D022 vanadium trialuminide by DFT (PBEsol) → volume 14 Å³/atom
Al3InGa4P6Sb2 (Pm) by r2SCAN meta-GGA → volume 23 Å³/atom
AlBN2 (P3m1) by DFT-LDA → volume 8 Å³/atom
cesium strontium bromide (CsSrBr3) (R-3) by HSE06 hybrid DFT → volume 46 Å³/atom
NbMo3Co4Si4 (Pm) by HSE06 hybrid DFT → volume 12 Å³/atom
Fe3CoB2 (Fmm2) by DFT (PBEsol) → volume 9 Å³/atom
Gd2YZn6Al6 (Fmmm) by HSE06 hybrid DFT → volume 19 Å³/atom
Cu3BiS4 (P-43m) by PET-OMat-S (machine-learned potential) → volume 21 Å³/atom
ordered In0.25Al0.75Sb (Cm) by DFT (PBEsol) → volume 31 Å³/atom
Y2N (I41/amd) by SevenNet-0 (machine-learned potential) → volume 21 Å³/atom
Ta2SnO6 (C2/m) by MACE-MPA-0 (machine-learned potential) → volume 15 Å³/atom; vs observed: Ta2SnO6 (Cc): volume = 12.85 Å³/atom (diffraction)
Zr3Nb3Pt2 (R32) by r2SCAN meta-GGA → volume 19 Å³/atom